Simulation summary

- CoMnF4 in P2/m: r²SCAN+U mean atomic volume 12 Å3/atom
- CsBCl4 in Pnma: r²SCAN+rVV10 mean atomic volume 28 Å3/atom
- Sc3Pt4Al2 in P-62m: r2SCAN mean atomic volume 18 Å3/atom
- Ba2SrWO6 in R3: r2SCAN mean atomic volume 17 Å3/atom
- HfNi2Zn in Fm-3m: r2SCAN mean atomic volume 14 Å3/atom
- NO3Cl in P2_1: rev-vdW-DF2 mean atomic volume 17 Å3/atom
- SrSnS2 in P4_12_12: r²SCAN+rVV10 mean atomic volume 26 Å3/atom
- W2N3 in R-3m: r²SCAN+rVV10 mean atomic volume 11 Å3/atom
- NaCdAs in P63/mmc: r2SCAN mean atomic volume 24 Å3/atom; vs experiment: NaCdAs (Pnma): volume 22.71 Å³/atom (diffraction)
- VNi6Si in P4/mmm: r2SCAN mean atomic volume 11 Å3/atom
- Rb2ICl in Fm-3m: r²SCAN+rVV10 mean atomic volume 36 Å3/atom
- NaMnO4 in P3_121: PBE mean atomic volume 25 Å3/atom